First-principles data

formula; symmetry; method; result; experiment
GdAg2Zn; No. 225; r2SCAN; net spin moment 1.91 Bohr magnetons per atom; -
Li9Fe5O14; No. 12; r2SCAN+U; net spin moment 0.46 Bohr magnetons per atom; -
ZrTaIr6; Fm-3m; r2SCAN; net spin moment 0.00 Bohr magnetons per atom; -
Cs(BF4)F2; No. 119; r2SCAN; "density 2.95 g/cm³; energy relative to competing phases 177 meV per atom; cohesive energy 3.80 eV atom⁻¹"; -
H3SI; R3m; r2SCAN+D4; volume 17.9 A^3/atom; -
Li5Mg3N4; No. 215; r2SCAN; "max. atomic moment 0.22 μB; μ_0M_s 0.10 T; spin polarization ratio at the Fermi energy (absolute value) 98 %; E(lowest non-FM order) − E(FM) 9 meV per magnetic atom"; -
L12 Pt3Sn; -; PBE; "rigidity modulus 57.4 GPa; Young's modulus 157 GPa"; -
CaIn2As2; No. 166; PBE; net spin moment 0.00 Bohr magnetons per atom; -
Be4In3Al5S16; R-3m; r2SCAN; optical dielectric constant calculated with r2SCAN 5.98; -
monoclinic Rb2MoO4; -; r2SCAN; volume 20.2 A^3/atom; volume 20.24 Å³/atom (diffraction)
CsLuO2; No. 122; r2SCAN; "density 6.21 g/cm³; energy relative to competing phases 30 meV per atom; cohesive energy 5.48 eV atom⁻¹"; CsLuO2 (phase not stated): density 7.8 g/cm³
UGeP; P4/nmm; r2SCAN; volume 20.3 A^3/atom; -